Compound  Space group  experiment  Functional  Result
Fe4OF6  P-1  -  r²SCAN+U  me* at 27° from a 0.54 m0; electron effective mass at 8° from [01−1] 0.58 m0; electron effective mass at 8° from [111] 0.61 m0
ε-indium monoselenide  P-6m2  band gap 1.31 eV (4 K, near-band-edge photoluminescence peak)  GW (G₀W₀@r²SCAN)  calculated direct gap Eg^dir 1.41 eV; spectral weight of the quasiparticle peak at the VBM 0.77; spectral weight of the quasiparticle peak at the CBM 0.79; calculated electronic band gap Eg with SOC included 1.39 eV; calculated min. direct gap (incl. SOC) 1.39 eV